Simulation summary

Calculations on Bi4Ni3Ho4 (P-43m, No. 215) with PBE (remark: 4f moments left out) yield a net magnetic moment of 0.0 μB/atom.
With PBE, we obtain for PrOI (P4/nmm, No. 129) a volume of 30 Å³/atom. Measurements on it find a volume of 25.49 Å³/atom (diffraction).
With r2SCAN+rVV10, we obtain for Mo2Te3Se (R3m, No. 160) a volume of 25 Å³/atom.
With r2SCAN, we obtain for Nb6GaAl (Pm-3) a formation energy of -0.2 eV/atom.
With r2SCAN+U, we obtain for CrF4 (I41md, No. 109) a largest altermagnetic splitting of 0.10 eV, a mean altermagnetic splitting of 0.024 eV and a lead of the best altermagnetic order over the best other of 5.9 meV per magnetic atom.
Calculations on Au3TeBr (P21/m, No. 11) with r2SCAN+rVV10 yield a density of 9.66 g/cm³ and a cohesive energy of 3.08 eV/atom.
Calculations on OsCrSr2O6 (I4/m, No. 87) (transition: Curie) with r2SCAN linear response yield a Curie-Weiss temperature by linear response of -877 K and a magnon bandwidth by linear response of 166 meV.
With PBE, we obtain for Li5N2H2(NH2) (P1) a formation energy of -0.5 eV/atom.
Calculations on Ga8NiHf2 (P4/mmm, No. 123) with r2SCAN yield a bulk modulus of 112 GPa.
With r2SCAN+U+rVV10, we obtain for MoKCl6 (P21/m, No. 11) a largest atomic moment of 0.74 μB, a magnetisation of 0.00 T and a lead of parallel spins over the best other order of -2 meV per magnetic atom.
With r2SCAN, we obtain for RuMn2P2 (P-4m2, No. 115) a net magnetic moment of 1.2 μB/atom.
Calculations on Fe9LaSi4 (I4/mcm, No. 140) with r2SCAN yield a formation energy of -0.3 eV/atom.
With r2SCAN+U+rVV10, we obtain for MnPoBr6 (R3) a formation energy of -0.8 eV/atom.
With HSE06, we obtain for beta-AlLiO2 a formation energy of -2.8 eV/atom. Experiment gives AlLiO2 (phase not stated) a formation enthalpy of -284.5 kcal/mol.
Calculations on CrF3 (R-3c, No. 167) with r2SCAN yield a computed band gap of 3.0 eV.
With PBE, we obtain for Mo3Sn2F13 (P-1, No. 2) a density of 3.88 g/cm³, an energy above competing phases of 16 meV/atom and a cohesive energy of 4.47 eV/atom.
With r2SCAN+U, we obtain for O3-CoO2 a formation energy of -0.8 eV/atom.
Calculations on GaScBa2S5 (Ima2, No. 46) with r2SCAN yield a net magnetic moment of 0.0 μB/atom.
Calculations on CuS (P-3m1, No. 164) with r2SCAN+rVV10 yield a density of 4.91 g/cm³, an energy above competing phases of 192 meV/atom, a cohesive energy of 3.70 eV/atom and a states at Fermi level of 0.29 per eV per atom. As measured, CuS (P63/mmc) has a density of 4.6 g/cm³ (288 to 298 K) and a cohesive energy of 668 kJ/mol (heats of formation).
With PBE, we obtain for HgAgF7 (Imma, No. 74) a formation energy of -1.0 eV/atom.
With r2SCAN, we obtain for FeLiO2 (I-42d, No. 122) a density of 3.63 g/cm³ and a cohesive energy of 4.91 eV/atom. In experiments on FeLiO2 (cubic, Fm-3m), the density is 4.368 g/cm³ (single crystal).
With PBE, we obtain for BaAgF4 (I4/mcm, No. 140) a volume of 18 Å³/atom.
With r2SCAN+rVV10, we obtain for NbKr2Br5 (P-1) (no spin) a bulk modulus of 9 GPa.
With r2SCAN+U, we obtain for VMgLiF7 (C2221, No. 20) (element: Li) an energy above rivals once emptied of Li of 45 meV per atom.